Computed values

NbOBrI2 in No. 12 (-0.5% (010) biaxial strain) was studied in MACE-MPA-0+D3(BJ) (machine-learned potential), where its energy relative to the unstrained cell equals 0.149 meV/atom and its mean in-plane stress, positive in tension equals -0.170 GPa.
Ru3ZnSi2 in No. 123 was studied in LAK, where its calculated band gap equals 0.00 eV.
Hf2Co2Zn in No. 127 was studied in DFT-PBEsol, where its volume equals 15.0 Å³/atom.
Within HSE12s, Sn in No. 166 is found to have a volume of 27.0 Å³/atom. In experiments on Sn (I41/amd), the volume is 27.05 Å³/atom (diffraction).
Within hybrid DFT (HSE06), TaPt2Al2Ge in No. 139 is found to have a calculated band gap of 0.00 eV.
SrVAlS4 in No. 125 was studied in DFT-PBEsol, where its calculated band gap equals 0.00 eV.
ZrSi5C6 in No. 115 was studied in DFT (LDA), where its mean electron mass equals 0.83 m_e.
InGa2AlAs4 in No. 111 was studied in HSEsol, where its volume equals 23.5 Å³/atom.
YTaO4 in No. 115 was studied in DFT-PBEsol, where its energy of formation equals -3.17 eV/atom. In experiments on YTaO4 (M' monoclinic, P2/c), the formation enthalpy is -2067 kJ/mol (powder, 298 K, oxide melt solution calorimetry with literature oxide enthalpies).
Within AM05, GeSiO4 in No. 1 (remark: doubtful: it includes the strain energy of another functional's geometry) is found to have an energy relative to the Cm order with 75% unlike pairs of 2.077 meV/atom.
Within TASK, Ba3SSe2 in Immm (+4.5% shear strain between [001] and [100]) (remark: doubtful) is found to have a mean electron mass of 0.43 m_e.
Within MACE-MPA-0 (machine-learned potential), Rh2Co3PtAl2 in No. 47 is found to have a bulk modulus of 187 GPa.
Cd2LuSbO6 in No. 12 (keeping the Ca2LuSbO6 lattice) was studied in DFT (r2SCAN) (remark: doubtful), where its hole mass (harmonic mean over directions) equals 2.036 m_e.
Within DFT-PBEsol, YAu5Al2 in No. 139 is found to have an energy of formation of -0.52 eV/atom.
AlB5N5As in No. 187 (keeping the AlB5N5P lattice) was studied in r2SCAN+rVV10, where its mean distance to the nearest neighbour equals 1.673 Å and its mean distance from the As site to its 3 nearest neighbours equals 1.673 Å.
TlZnCdBO3Cl2 in R3 (at 0.5 GPa) was studied in PBEsol0, where its calculated smallest direct gap equals 6.074 eV.